crystal & space group & case & expt. & method & remark & result \\
\hline
Co2Cu2Al & Imm2 & (110) surface, 8.3 Å film & - & LDA & - & mean density of states in a window of roughly ±0.2 eV centred on EF 0.802 states/eV per atom; DOS spin polarization near EF -48.50 %; highest spin moment of any atom 1.501 μ_B \\
SiPb & P63mc & (10-10) surface, 3.8 Å film & - & SevenNet-0 (machine-learned potential) & - & E_surf 0.41 J m-2 \\
Ti₂VN₃(001) slab & I4/mmm & 12.5 Å film & - & PET-OMat-S (machine-learned potential) & - & E_surf 0.85 J m-2 \\
CoFe(001) slab & Imma & 4.0 Å film & - & LDA & - & net spin moment 2.21 μ_B/atom \\
InGaS₂ & - & Ge replacing Ga (Ge(Ga)) in a sheet, 25% Ge & - & SCAN & doubtful & WF 4.98 eV \\
InGaO₃ II & - & - & volume 11.42 Å³/atom (diffraction) & PBEsol & - & volume 11.6 Å^3/atom \\
Ga₄P₃N & P4̄3m & - & - & PBE & - & volumetric mass density 4.377 g cm⁻³; avg. NN distance rNN 2.185 Å; lattice constant a 5.270 Å; mean nearest-neighbour (NN) distance of nitrogen for a coordination number of 4 2.083 Å; mean nearest-neighbour (NN) distance of phosphorus for a coordination number of 4 2.356 Å \\
scheelite-type KO₄I & - & - & - & PBE & - & calculated Eg (direct) 2.368 eV \\
Li₃PSe₄(100) slab & I4̄2m & 6.0 Å film & - & PBE & - & E_surf 0.33 J m-2 \\
CaZn₂AsSb(112̄0) slab & P3m1 & 6.4 Å film & - & PBEsol & - & E_vac − E_CBM 3.55 eV \\
iridarsenite (IrAs₂) & - & (010) facet, 6.1 Å film & bulk IrAs2 (P21/c): optical gap 1.0 eV (300 K, direct, approximate) & r2SCAN & - & calculated bandgap energy 0.56 eV \\
ScInGaN3 & P21/m & - & - & PBE & - & bulk elastic modulus 182 GPa \\